compound  symmetry  system  lab value  theory  remark  highest zone-center phonon frequency [cm-1]
LaYO3  P3m1  -  -  DFT-PBEsol  without LO-TO splitting  492
TaVN$_2$  P-6m2  +1% isotropic strain within the (0001) plane  -  DFT-r2SCAN  without LO-TO splitting  641
wurtzite SiGe  P6$_3$mc  -1.2% [0001] uniaxial strain  Si0.5Ge0.5 (diamond-type random alloy, Fd-3m): highest zone-centre phonon 490 cm⁻¹ (film, 300 K, Raman scattering)  GFN1-xTB (tight binding)  without LO-TO splitting  338
NaCl-type HfC  -  (001) in-plane biaxial strain of -3%, no out-of-plane cell relaxation  -  PET-OMat-S (machine-learned potential)  without LO-TO splitting  472
GaY$_4$N$_5$  R3m  -  -  PET-OMat-S (machine-learned potential)  without LO-TO splitting  613
Al$_5$P$_4$As  I-4  -1% isotropic strain within the (001) plane  -  DFT-PBEsol  without LO-TO splitting  437
rock-salt HfN  Fm-3m  +2.25% biaxial strain in the (001) plane  -  PBE+rVV10L  without LO-TO splitting  514
half-Heusler YPtBi  -  -  -  MACE-MPA-0+D3(BJ) (machine-learned potential)  without LO-TO splitting  157
CuPt-type InGaAs$_2$  -  +1.5% isotropic strain within the (0001) plane  -  PET-OMat-S (machine-learned potential)  without LO-TO splitting  229
WMo2ReS8  #25  -  -  GFN1-xTB (tight binding)  doubtful: it relaxed to a cell whose proportions differ from the given one's by over 8%; without LO-TO splitting  424
CaNiPCl  I-4m2  -  -  MACE-MPA-0 (machine-learned potential)  without LO-TO splitting  365
rock-salt AgCl  Fm-3m  +1% isotropic strain within the (001) plane  unstrained AgCl (Fm-3m): highest zone-centre phonon 119 cm⁻¹ (25 K, far-infrared reflection)  DFT-PBE  without LO-TO splitting  110
LaLi4Rb  #191  [0001] axis strained uniaxially by -1%  -  MACE-MPA-0 (machine-learned potential)  doubtful: it relaxed to a cell whose proportions differ from the given one's by over 8%; without LO-TO splitting  263
ThPt2Si2  P4/nmm  -2% biaxial strain in the (001) plane  -  CHGNet 0.3.0 (machine-learned potential)  without LO-TO splitting  289
L10 NiFe  P4/mmm  -1.6% uniaxial strain along [001]  -  SevenNet-0 (machine-learned potential)  without LO-TO splitting  286
GaAlPSb  P3m1  -  -  WC  without LO-TO splitting  417